Simulation summary

cubic Li6AsO5Cl [F-43m] (under biaxial strain of +2.25% in the (001) plane) was studied in PBE, where its computed direct band gap equals 3.742 eV.
trigonal ScIn2AlN4 [P3m1] was studied in GW (G₀W₀@PBEsol), where its computed direct band gap equals 1.730 eV.
Measurements on unstrained NaF (Fm-3m) find a band gap of 11.5 eV. Within LDA, rock-salt NaF [Fm-3m] (+2% uniaxial strain along [110]) is found to have a computed direct band gap of 6.379 eV.
rhombohedral Li2NbBiO6 [R3] was studied in PBEsol, where its computed direct band gap equals 1.607 eV.
Within r2SCAN+D3(BJ), tetragonal AsF5 [I4/m] (1.5 GPa) is found to have a computed direct band gap of 4.533 eV.
Within PBE, trigonal AlB3N4 [P3m1] (under biaxial strain of -2% in the (11-20) plane) is found to have a computed direct band gap of 5.011 eV.
Within PBE, a two-dimensional crystal of GeTe (+3% in-plane biaxial strain) is found to have a computed direct band gap of 0.957 eV.
NaLiS2 [P3m1] (-1.5% biaxial strain in the (0001) plane) was studied in PBE+D3(BJ), where its computed direct band gap equals 1.136 eV.
Experimentally, unstrained Al2SiO5 (Pnma) has a band gap of 9.1 eV (single crystal, XPS valence edge plus core-level electron energy loss onset). Within PBEsol, sillimanite (Al2SiO5) (uniaxial strain ε = +1% along [001]) is found to have a computed direct band gap of 5.123 eV.
Within HSE06, tetragonal Sr2PbSn3O9 [P4/mmm] (4 GPa) is found to have a computed direct band gap of 3.772 eV.
orthorhombic GaAlPSb [Pmm2] (with the lattice vectors of GaAlAsSb) was studied in PBEsol (remark: doubtful: the gap is so narrow that the bands may be crossed or inverted), where its computed direct band gap equals 0.212 eV.
Within LDA, 4H-GeC (initial space group P63mc, form 1) is found to have a computed direct band gap of 3.293 eV.